Ca₂CdZnS₄ (P4/mmm, tetragonal)
functional: DFT-PBE
G_VRH: 35.65 GPa
Young's modulus (Voigt–Reuss–Hill average): 90.08 GPa
C11: 120.8 GPa
C12: 34.01 GPa
C13: 35.14 GPa
C33: 120.5 GPa

Cs₄ZrSnI₁₂ (R3̄m, rhombohedral)
functional: DFT-PBE
electron band mass: 0.46 m_0

Ga₃AsP₂O₁₂ (C2, monoclinic), +0.8% isotropic strain within the (100) plane
functional: DFT-r2SCAN
lowest zone-center optical phonon frequency (negative if imaginary): 48.85 1/cm
average ε_∞: 2.691
zero-frequency electronic refractive index (directional average): 1.641

CuAu-ordered Ga₂SbAs
functional: DFT (LDA)
remark: without LO-TO splitting
maximum zone-center phonon frequency (no LO-TO splitting): 244 1/cm

TiGe (F-43m)
functional: DFT (LDA)
theoretical smallest valence-to-conduction band gap at the same k-point: 0.150 eV

TaWSe₄ (P6̄m2, hexagonal), +4.5% isotropic strain within the (0001) plane
functional: rev-vdW-DF2
ε_⊥ (normal to the (0001) plane): -1.521 %

LaCrGe3 (P63/mmc), spins alternating (0001) planes
functional: DFT-PBEsol
net magnetic moment μ: 0.00 μB per atom
experimental value: LaCrGe3 (hexagonal, P63/mmc): saturation moment per atom 0.25 μB

Pb3SSe2 (C2/m), +3.6% biaxial strain in the (001) plane
functional: r2SCAN+rVV10
E(ε) − E(0): 16.50 meV/atom
⟨σ_∥⟩ (tension positive): 2.536 GPa

SnSi₃C₂Ge₂ (Amm2, orthorhombic), under 3 GPa pressure
functional: PBE+D3
theoretical energy band gap: 0.00 eV

MgZnSnO₄ (Pmma, orthorhombic)
functional: DFT-PBE
density ρ: 5.368 g/cm^3
average nearest-neighbour interatomic distance: 2.019 Å
lattice parameter along the a axis: 6.044 Å
unit-cell parameter b: 3.191 Å
lattice parameter c: 8.737 Å
average distance from the Mg site to its 6 nearest neighbors: 2.175 Å

Al₄PAs₃ (Amm2, orthorhombic)
functional: GW (G0W0@PBE)
theoretical energy band gap: 1.91 eV

Ga₂Se₂Te (R3̄m, rhombohedral)
functional: rVV10
bulk modulus K: 38 GPa

TiWCo₄ (F4̄3m, cubic)
functional: DFT-PBE
cell volume per atom: 12.1 Å³ per atom

GeSiO₄ (Cmmm, orthorhombic), +2.4% uniaxial strain parallel to [100]
functional: DFT-PBEsol
remark: without LO-TO splitting
maximum zone-center phonon frequency (no LO-TO splitting): 854 1/cm

Li2PbO2 (C2/c)
functional: revPBE
remark: doubtful: it includes the strain energy of another functional's geometry
formation enthalpy: -1.36 eV/atom

WMoO₆ (P4/mmm, tetragonal)
functional: DFT-r2SCAN
cell volume per atom: 13.6 Å³ per atom